First-principles data

crystal; space group; system; theory; remark; result; expt.
yttrium orthoaluminate perovskite; -; -; SevenNet-0 (machine-learned potential); -; volume 10.5 Å³ per atom; YAlO3 (P63/mmc): volume = 12.34 Å³/atom (diffraction)
(110) Mn2IrAl surface; F-43m; 6.2 Å thick; DFT-r2SCAN; -; "density of states within about 0.2 eV of the Fermi level 0.407 states/eV per atom; spin polarisation near the Fermi level -10.35 %; largest spin moment on one atom 4.148 μB"; -
Sc3AuIn2; P4/mmm; In-site Ga (Ga(In)), 1 of 8 replaced; DFT-PBEsol; -; substitution energy -0.19 eV; -
In4Al3P5Sb2; Cm; neutral Al vacancy (V(Al)) (site 3 of 3), relative to the pure elements, supercell of 42 atoms; DFT-PBEsol; doubtful; defect formation energy 2.83 eV; -
niggliite (PtSn); -; Pt-site W (W(Pt)), 1 of 16 replaced; vdW-DF2; doubtful: it includes the strain energy of another functional's geometry; substitution energy 2.66 eV; -
InAl2B2As5; R3m; -; PET-OMAD-S+D3(BJ) (machine-learned potential); -; energy of formation 0.09 eV per atom; -
PbSn4Te5; C2/m; neutral Sn vacancy (site 1 of 2), 30-atom cell; DFT-r2SCAN; -; "computed widest gap near the Fermi level 0.544 eV; computed gap between filled and empty levels 0.000 eV"; -
(11-20) Ti4C3O surface; R-3m; 6.1 Å thick; DFT-r2SCAN; -; surface energy 3.27 J/m²; -
HfTiSnS6; Cm; -; HISS; -; "computed smallest direct gap 1.961 eV; hole mass (harmonic mean over directions) 0.816 m_e"; -
Ba3SrN2FBr; Pm; -; SevenNet-0+D3(BJ) (machine-learned potential); -; "shear modulus (Hill average) 19.21 GPa; Young's modulus (Hill average) 50.59 GPa; highest zone-centre vibration of the computed cell 347.5 cm⁻¹; energy of mixing from Ba4N2FBr and Sr4N2FBr in the R-3m structure 11.18 meV/atom; Poisson's ratio (Hill average) 0.317; longitudinal speed of sound in a polycrystal 3.707 km/s"; -
Ti3Mn8Ga; P3m1; Ti-site Mg (Mg(Ti)) (next to 12 Mn and 4 Ti), 1 of 9 replaced; MS-B86bl; -; density of states within about 0.4 eV of the Fermi level 1.028 states/eV per atom; -
CdBe2HgTe4; I-42m; -; DFT-PBEsol; -; volume 27.8 Å³ per atom; -
(110) Li2NiIn surface; F-43m; 8.7 Å thick; DFT-PBEsol; -; work function 3.97 eV; -
Ti3GaC; Cmmm; neutral Ga vacancy (V(Ga)), periodic cell with 30 atoms; DFT-PBEsol; -; density of states within about 0.4 eV of the Fermi level 0.755 states/eV per atom; -
TiMoC; R3m; B substituting for C (site 2 of 2), 1 in 8; DFT-r2SCAN; -; substitution energy 0.70 eV; -
Rb2KTlI4; P2/m; neutral K-on-Rb antisite defect (site 1 of 2), 32-atom simulation cell; DFT-r2SCAN; -; "mean outward shift of the defect site's first shell of neighbours -0.073 Å; largest shift of a host atom 0.080 Å"; -